Compound & Symmetry & Case & Theory & Remark & Result & experimental value \\
\hline
NiBe4Si & F-43m & - & r2SCAN & doubtful & DOS near EF (about ±0.4 eV) 0.235 states/eV per atom & - \\
PbBrI & R3m & freestanding sheet, 2-layer & LDA & doubtful & E_vac − E_CBM 4.27 eV & - \\
Na2KAsO4 (100) surface & I-42m & 8.6 Å thick film & LDA & - & E_vac − E_CBM 3.13 eV & - \\
Se2S & P1 & - & PBE+D3(BJ) & - & volume 23.9 Å^3/atom & - \\
LiGaO2 & I41/amd & (001) surface, 8.5 Å film & r2SCAN & - & E_vac − E_CBM 3.74 eV & - \\
W2VN3 & Amm2 & - & r2SCAN & - & DOS near EF (about ±0.4 eV) 0.486 states/eV per atom & - \\
GeBiSbTe4 & Pm & freestanding sheet, 1-layer & PBE & doubtful & ionization potential (IP) 4.95 eV & - \\
GaBSb2 & R3m & (11-20) surface, 6.0 Å film & PBEsol & - & work function φ 4.07 eV & - \\
Pb3SSeTe & P3m1 & Al at the Pb position (Al_Pb) (next to 3 S and 3 Te), site fraction 1/12 & PBE & doubtful & net μ_spin per cell 0.331 μ_B; max. atomic spin moment ms 0.036 μ_B & - \\
NbMoS4 & P-6m2 & Bi substituting for S (next to 3 Mo), 6.25% Bi & optB88-vdW & - & DOS near EF (about ±0.4 eV) 0.504 states/eV per atom & - \\
NiFe2NO & I4mm & - & LDA & - & magnetic moment per atom 1.35 Bohr magnetons per atom & - \\
BiLiBr4 & C2/m & freestanding sheet, 2-layer & HSE06@PBE & - & E_vac − E_CBM 4.22 eV & - \\
C & Fd-3m & (111) surface, 12.3 Å film, hydrogen-capped & PBE+D2 & - & E_vac − E_CBM 0.80 eV & - \\
Ga2AlInAs2BiSb & Pm & - & PET-MAD-S 1.6 (machine-learned potential) & - & formation energy per atom -0.27 eV atom⁻¹ & - \\
ZrSe2 & P21/c & N substituting for Se (4-fold site), 1 in 16 & r²SCAN+rVV10 & doubtful: it includes the strain energy of another functional's geometry & substitution energy E_sub 1.55 eV & - \\
ordered ZrSn0.5Si0.5O4 (100) surface & I-4m2 & 6.8 Å thick film & PBE & - & surface energy 0.48 J/m^2 & - \\
Al2BiLuO6 & R3 & Sn at the Bi position (Sn_Bi), site fraction 1/4 & r2SCAN & - & substitution energy E_sub 0.42 eV & - \\
B3 AlP (110) surface & - & 3.8 Å thick film & PBE & doubtful: it includes the strain energy of another functional's geometry & surface energy 0.72 J/m^2 & - \\
ordered Hf0.25Zr0.75O2 & Pmm2 & neutral O vacancy (V_O) (site 2 of 6), calculated in a cell of 24 atoms & HSE06@PBE & - & computed widest DOS gap near the Fermi level EF 3.590 eV; computed HOMO-LUMO gap 1.966 eV & - \\
ordered W0.5Mo0.5S2 & Cm & freestanding sheet, 2-layer & LDA & doubtful & ionization potential (IP) 5.58 eV & - \\
PbCdSe2 & Pmn21 & (100) surface, 6.1 Å film & PBEsol & - & E_vac − E_CBM 4.22 eV & - \\
TiAsCl & P3m1 & freestanding sheet, 2-layer & r²SCAN+rVV10 & - & computed band-gap energy 0.80 eV & - \\
Ge2SSe & Cm & (010) surface, 9.6 Å film & LDA & - & computed direct gap Eg,dir 0.744 eV & bulk Ge2SSe (alloy, Pnma): smallest direct gap 1.38 eV (polarised absorption and photoreflectance) \\
ScGaGeSiO7 & P1 & - & PBEsol & - & volume 11.3 Å^3/atom & - \\